Simulation summary

Task: estimate the HSE12 result for tetragonal Ru₈Cu [No. 139].
Answer: calculated electronic band gap 0.00 eV

Q: What does hybrid DFT (HSE06) give for Mg3LiCu2 [P4/mmm] (on the lattice of Mg3LiAg2)?
A: The calculated electronic band gap is 0.00 eV.

Task: estimate the DFT (PBEsol) result for orthorhombic Sc₃In₂N₅ [No. 71].
Answer: formation energy from the elements -1.12 eV per atom

Q: What does DFT (LDA) give for 2H-tungsten telluride [No. 194] (lattice fixed to that of ReTe₂)?
A: The calculated minimum direct band gap is 0.616 eV.

Task: estimate the PBEsol+DMFT result for rhombohedral MnPd₂Al₄ [No. 166].
Answer: calculated electronic band gap 0.00 eV

Q: What does HSE06+D3 give for Sb4TeSe3Cl4 [P3m1]?
A: The calculated minimum direct band gap is 1.659 eV and the directional harmonic mean hole mass ⟨1/mh*⟩⁻¹ is 1.036 m0.

Q: What does hybrid DFT (HSE06) give for monoclinic AlGaO₃ [No. 15] (biaxially strained by -0.8% in the (001) plane)?
A: The calculated electronic band gap is 4.96 eV.
Experimentally, AlGaO3 (alloy, R-3c) has a band gap of 6.45 eV (film, XPS energy-loss onset).

Task: estimate the hybrid DFT (HSE06) result for cubic Mg₂Ta₂O₇ [No. 227].
Answer: calculated minimum direct band gap 4.520 eV

Task: estimate the PBEsol+U result for thortveitite-type manganese pyrovanadate.
Answer: maximum atom-resolved spin moment 4.045 μB
As measured, Mn2V2O7 (alpha, triclinic, P-1) has an ordered moment of 5.19 μB (single crystal, for Mn, 4 K, single-crystal neutron diffraction refinement).

Task: estimate the DFT (r2SCAN) result for Ti2GaC [R3m] (-1% uniaxial strain along [1-100]).
Answer: mean density of states in a window of roughly ±0.2 eV centred on EF 0.294 states/eV per atom, mean Fermi velocity ⟨vF⟩ 4.726 10⁵ m/s, energy difference ΔE with respect to the unstrained lattice 1.297 meV atom⁻¹ and σ (uniaxial, tension positive) -3.042 GPa

Q: What does r2SCAN+D3(BJ) give for C17H10N5O8Te4 [P-1]?
A: The lowest optical phonon frequency at Γ (imaginary shown as negative) is 20.54 1/cm.

Q: What does hybrid DFT (HSE06) give for Zr2FeSi2 [C2/m]?
A: The volume per atom is 15.8 Å3/atom.

Task: estimate the DFT (r2SCAN) result for trigonal Sc₉Al₃O₂ [No. 164] (-3.6% [112̄0] uniaxial strain, lateral dimensions fixed).
Answer: energy difference ΔE with respect to the unstrained lattice 14.13 meV atom⁻¹ and σ (uniaxial, tension positive) -7.071 GPa

Task: estimate the DFT (PBEsol) result for rhombohedral ScBiO₂ [No. 166].
Answer: mean density of states in a window of roughly ±0.2 eV centred on EF 0.128 states/eV per atom

Q: What does DFT (PBEsol) give for Y4C3 [I-43d] (at 1.5 GPa)?
A: The calculated electronic band gap is 0.27 eV.

Task: estimate the PET-OMat-S (machine-learned potential) result for rhombohedral Nb₃Ru₂Mo₂ [No. 166].
Answer: lowest optical phonon frequency at Γ (imaginary shown as negative) 115.7 1/cm

Task: estimate the vdW-DF3-opt2 result for orthorhombic TiCu₆Al₆ [No. 71].
Answer: volume per atom 13.6 Å3/atom

Q: What does DFT (PBEsol) give for tetragonal GeSnSTe [No. 119]?
A: The formation energy from the elements is -0.18 eV per atom.

Task: estimate the PET-OMat-S (machine-learned potential) result for Y2TiMoCSi2 [Cm].
Answer: G_Hill 61.96 GPa, E_Hill 158.8 GPa, Poisson's ratio νH in the Hill approximation 0.281, longitudinal sound velocity vl (polycrystalline) 6.268 km/s, transverse acoustic velocity vT in polycrystalline form 3.457 km/s and Debye temperature ΘD from the average sound velocity 439.0 K

Task: estimate the DFT (r2SCAN) result for orthorhombic NbWC₂ [No. 25] (uniaxial strain ∥ [100]: +2%).
Answer: lattice parameter a 2.909 Å, b lattice parameter 8.947 Å, c lattice constant 5.136 Å, volumetric mass density 11.21 g/cm³, mean nearest-neighbor separation 2.228 Å and shortest W–neighbor distance in the first coordination shell 2.211 Å

Task: estimate the hybrid DFT (HSE06) result for Cs3Rb3Bi2 [P3m1].
Answer: calculated electronic band gap 0.28 eV

Task: estimate the DFT (LDA) result for IrPt2PdSi4 [Pm].
Answer: volume per atom 14.4 Å3/atom

Task: estimate the r2SCANh result for tetragonal gallium antimonide [No. 136].
Answer: calculated electronic band gap 0.81 eV
When GaSb (phase not stated) is measured, the band gap is 0.7 eV (300 K, bulk).

Q: What does MACE-MPA-0 (machine-learned potential) give for tetragonal Cs₂Ba₂PAs [No. 99] (remark: without LO-TO splitting)?
A: The highest Γ-point phonon frequency is 192 1/cm.

Q: What does hybrid DFT (HSE06) give for trigonal Hf₆N₆TeS₂ [No. 162]?
A: The calculated electronic band gap is 1.39 eV.

Task: estimate the DFT (PBEsol) result for triclinic Sn₃Ge₃SeS₃Te₂ [No. 1] (P1-type order, 38% pairs of dissimilar atoms).
Answer: volumetric mass density 5.753 g/cm³, mean nearest-neighbor separation 2.685 Å, lattice parameter a 8.117 Å, b lattice parameter 8.195 Å and c lattice constant 9.169 Å

Q: What does DFT (r2SCAN) give for tetragonal Ga₃BP₄ [No. 121]?
A: The directional harmonic mean hole mass ⟨1/mh*⟩⁻¹ is 0.261 m0.

Q: What does DFT (PBEsol) give for rhombohedral Ca₆MoWO₁₂ [No. 148] (uniaxial strain ∥ [112̄0]: +2%)?
A: The energy difference ΔE with respect to the unstrained lattice is 2.351 meV atom⁻¹ and the σ (uniaxial, tension positive) is 2.911 GPa.

Task: estimate the DFT (r2SCAN) result for monoclinic Sc₄Te₃S₄ [No. 12] (lattice fixed to that of Y₄Te₃S₄) (remark: doubtful: a control may not isolate what it is meant to, or may not be quite as described).
Answer: calculated minimum direct band gap 0.987 eV

Task: estimate the hybrid DFT (HSE06) result for tetragonal FePt₃Cu₂ [No. 123].
Answer: mean density of states in a window of roughly ±0.2 eV centred on EF 0.152 states/eV per atom, spin polarization ratio near the Fermi energy 4.78 % and maximum atom-resolved spin moment 3.765 μB

Q: What does DFT (r2SCAN) give for tetragonal CoCuAuNi₂ [No. 99] (biaxially strained by -0.8% in the (001) plane)?
A: The total magnetic moment per atom is 0.59 μ_B/atom.

Task: estimate the MACE-MPA-0 (machine-learned potential) result for tetragonal MnCoPd₂Pt₈ [No. 107].
Answer: incompressibility 220 GPa